C2HfSi (P3m1), uniaxially strained by -2% along [0001] / MACE-MPA-0 (machine-learned potential) (remark: doubtful: it relaxed to a cell whose proportions differ from the given one's by over 8%) / E(ε) − E(0): 2.507 meV/atom / uniaxial stress (+ tensile, − compressive): -3.374 GPa
tin monoxide (Pmn2_1), (010) in-plane biaxial strain of -0.5% / PBE+D3(BJ)+SOC (remark: doubtful: it relaxed to a cell whose proportions differ from the given one's by over 8%) / E(ε) − E(0): 0.265 meV/atom / mean biaxial stress (tension positive): -0.509 GPa
Ga6TiW (C2/m) / DFT-PBE / a-axis length: 9.466 Å / length of lattice vector b: 3.786 Å / c: 7.625 Å / ρ: 8.627 g/cm³ / mean nearest-neighbor separation: 2.681 Å / lattice angle β of the conventional cell: 113.7 degrees
Al2TaW (P3m1) / EAM (force field) (remark: without LO-TO splitting) / highest Γ-point phonon frequency: 244 1/cm
F4KMnNa (I4mm) / PBEsol+U / cell volume per atom: 15.5 Å³ per atom
ω-titanium / rev-vdW-DF2 / cell volume per atom: 16.8 Å³ per atom; vs experiment: Ti (P63/mmc): volume 17.66 Å³/atom (diffraction)
Al6AsP5 (Pmm2) / DFT-PBE / ρ: 2.547 g/cm³ / mean nearest-neighbor separation: 2.391 Å / a-axis length: 3.921 Å / length of lattice vector b: 11.77 Å / c: 5.536 Å / mean Al-site bond distance (CN = 4): 2.400 Å
rock-salt ZrC (Fm-3m) / DFT-PBE / Fermi-level density of states: 0.153 states/eV per atom / mean carrier speed at the Fermi energy: 5.359 10⁵ m/s / Voigt–Reuss–Hill shear modulus: 164.9 GPa / polycrystalline Young's modulus (Hill): 397.3 GPa / elastic stiffness c11: 468.4 GPa / elastic stiffness c12: 102.3 GPa; vs experiment: shear modulus 170 GPa (cubic, 293 K, polycrystal average from single-crystal data), Young's modulus 406.7 GPa (cubic, ceramic, ASTM E1876 dynamic Young's modulus measurement), C11 472 GPa (single crystal, 298 K, carbon-deficient, ZrC0.89 to ZrC0.94), C12 98.7 GPa (cubic, single crystal, 298 K)
Ca3PSb (Pmm2), -1.5% biaxial strain in the (010) plane / DFT-PBE / E(ε) − E(0): 2.624 meV/atom / mean biaxial stress (tension positive): -0.768 GPa
Hf2ZrNbS8 (P-4m2) / MACE-MPA-0 (machine-learned potential) / formation energy per atom: -1.13 eV per atom
ordered Cd0.5Mg0.5Se (P3m1) / DFT-PBE / lowest ω_opt(Γ) (< 0 if imaginary): 44.04 1/cm
aluminium phosphate (P2_1) / MACE-MPA-0 (machine-learned potential) / cell volume per atom: 16.4 Å³ per atom; vs experiment: AlPO4 (P3121): volume 12.89 Å³/atom (diffraction)